Computed values

crystal	symmetry	case	measured	method	remark	result
ordered Cd0.5Zn0.5O	P3m1	(0001) biaxial strain, ε = +0.5%	-	PBE	-	volume per atom 14.7 A^3/atom
Zn3Cd3TeS2Se3	P31m	-	-	LDA	-	hole effective mass (harmonic mean over directions) 0.261 m₀
ordered W0.5Mo0.5Te2	-	nanosheet, +2% equibiaxial in-plane strain	-	PW91	-	energy relative to the unstrained structure 11.33 meV atom⁻¹; average in-plane stress (tensile positive) 2.142 N/m
ordered Al0.5In1.5O3	R3	(0001) biaxial strain, ε = +1.6%	-	PBE	-	volume per atom 12.1 A^3/atom
MgCu2ZnO4	P3m1	-	-	PBEsol	-	near-Fermi-level density of states (DOS, window half-width ≈ 0.2 eV) 0.715 states/eV per atom
PtMgAs2	R3m	-	-	PBEsol	-	near-Fermi-level density of states (DOS, window half-width ≈ 0.2 eV) 0.588 states/eV per atom; ⟨vF⟩ 4.616 10⁵ m/s
SbBN2	P-6m2	-	-	r2SCAN+rVV10	-	near-Fermi-level density of states (DOS, window half-width ≈ 0.4 eV) 0.197 states/eV per atom
SnHfGe2O8	I-4	[001] axis strained uniaxially by +1.6%	-	PBEsol	doubtful	hole effective mass (harmonic mean over directions) 1.134 m₀
AlCuAu2	I-4m2	-	-	PBEsol	-	elastic constant C13 127.4 GPa; elastic constant C33 219.6 GPa; elastic constant C44 45.64 GPa; directionally averaged bare plasma frequency 6.526 eV; Drude ħω_p (ab-plane component) 7.012 eV; ωp ∥ c 5.427 eV
SnHfS4	P2/m	-	-	PBEsol	-	calculated band gap 0.00 eV
InB7N8	Imm2	-	-	PBE+D3(BJ)	-	near-Fermi-level density of states (DOS, window half-width ≈ 0.4 eV) 0.045 states/eV per atom
BaSrHfSnO6	P42/mmc	-	-	PBE	-	electron effective mass m* 0.36 m₀
VMnCa2O6	P4/mmm	-	-	PBEsol	-	bulk modulus B 182 GPa
CsAsF6	R-3	-	-	PBEsol	-	lowest optical phonon frequency at Γ (imaginary shown as negative) 47.33 cm⁻¹; relative permittivity εr (electronic contribution, averaged over directions) 2.074; static refractive index n(0) averaged over directions 1.440; refractive index difference ne − no 0.013
Si3As4	I-43d	-	-	r2SCAN	doubtful	near-Fermi-level density of states (DOS, window half-width ≈ 0.4 eV) 0.213 states/eV per atom
Pb3ZrS8	-	nanosheet	-	PBE	doubtful: the gap is so narrow that the bands may be crossed or inverted	calculated band gap 0.08 eV
ZnBaOS	Cmcm	[100] axis strained uniaxially by -2%	-	HSE06	-	calculated Eg (direct) 3.779 eV
W3Nb2S5Se5	Cm	-	-	r2SCAN+SOC	-	near-Fermi-level density of states (DOS, window half-width ≈ 0.4 eV) 0.300 states/eV per atom
GaB5N4As2	Amm2	-	-	GFN1-xTB (tight binding)	-	calculated band gap 0.00 eV
AlB3As4	Imm2	-	-	LDA	-	volume per atom 15.3 A^3/atom
FePt	Pm-3m	-	-	PBEsol	not the ground state	near-Fermi-level density of states (DOS, window half-width ≈ 0.2 eV) 1.397 states/eV per atom; ⟨vF⟩ 3.157 10⁵ m/s; degree of spin polarisation around EF -81.82 %; elastic constant C11 120.0 GPa; elastic constant C12 265.0 GPa; elastic constant C44 98.69 GPa
chalcopyrite MgSiN2	-	uniaxially strained by -2.25% along [110], zero transverse strain	unstrained MgSiN2 (wurtzite-type superstructure, orthorhombic, Pna21): band gap = 5.6 eV (powder, X-ray absorption and emission spectroscopy)	PBE	-	calculated band gap 3.46 eV
ZrCu	Cm	(001) biaxial strain, ε = -0.5%	-	PBEsol	-	near-Fermi-level density of states (DOS, window half-width ≈ 0.2 eV) 0.986 states/eV per atom
SnZnO3	R32	-	-	MACE-MPA-0 (machine-learned potential)	-	heat of formation -1.66 eV per atom